MACE-MPA-0 (machine-learned potential) run on rhombohedral K2InBiCl6 (R3) (remark: without LO-TO splitting) finished: highest optical phonon frequency at Γ = 236 cm⁻¹
PET-OMAD-S (machine-learned potential) run on monoclinic Sn7C3 (Cm) (remark: without LO-TO splitting) finished: highest optical phonon frequency at Γ = 1495 cm⁻¹
PET-OMat-S (machine-learned potential) run on orthorhombic IrAgPtNiAl4 (Pmmm) (remark: without LO-TO splitting) finished: highest optical phonon frequency at Γ = 385 cm⁻¹
HSE run on rhombohedral Ba4Se3 (R-3m) (remark: without LO-TO splitting) finished: highest optical phonon frequency at Γ = 139 cm⁻¹
GGA-PBEsol run on orthorhombic TaRu2Co (Pmm2) (remark: without LO-TO splitting) finished: highest optical phonon frequency at Γ = 225 cm⁻¹
r²SCAN run on tetragonal SiO2 (I41/amd), optimized from the anatase prototype (remark: without LO-TO splitting) finished: highest optical phonon frequency at Γ = 942 cm⁻¹ [measured: SiO2 (P42/mnm): highest zone-centre phonon 966.2 cm⁻¹ (Raman)]
HSE06+D3(BJ) run on rhombohedral Ga4Te2SeS (R3m) (remark: without LO-TO splitting) finished: highest optical phonon frequency at Γ = 315 cm⁻¹
GGA-PBEsol run on monoclinic C13H11Br2N2Sb (Cm), external pressure of 2 GPa (remark: without LO-TO splitting) finished: highest optical phonon frequency at Γ = 3115 cm⁻¹
PET-OMAD-S (machine-learned potential) run on orthorhombic Ba4SbI5 (Immm) (remark: without LO-TO splitting) finished: highest optical phonon frequency at Γ = 114 cm⁻¹
PET-OMat-S (machine-learned potential) run on trigonal V5TaSiC3 (P3m1) (remark: without LO-TO splitting) finished: highest optical phonon frequency at Γ = 688 cm⁻¹
MACE-MPA-0+D3(BJ) (machine-learned potential) run on monoclinic Ag2HgSiOTe3 (Cm) (remark: without LO-TO splitting) finished: highest optical phonon frequency at Γ = 836 cm⁻¹
HSE run on orthorhombic CaLaGaSn (Amm2) (remark: without LO-TO splitting) finished: highest optical phonon frequency at Γ = 178 cm⁻¹
rVV10 run on triclinic C28H26N4S4 (P-1), external pressure of 1.5 GPa (remark: doubtful: the cell isn't fully relaxed; without LO-TO splitting) finished: highest optical phonon frequency at Γ = 3034 cm⁻¹
MACE-MPA-0 (machine-learned potential) run on monoclinic Y3Co2Pb3 (C2/m) (remark: without LO-TO splitting) finished: highest optical phonon frequency at Γ = 199 cm⁻¹
MACE-MPA-0 (machine-learned potential) run on tetragonal MnCo2Ga3 (P4/mmm) (remark: without LO-TO splitting) finished: highest optical phonon frequency at Γ = 223 cm⁻¹
rVV10 run on C13H12N2O2 (P-1) (remark: without LO-TO splitting) finished: highest optical phonon frequency at Γ = 3129 cm⁻¹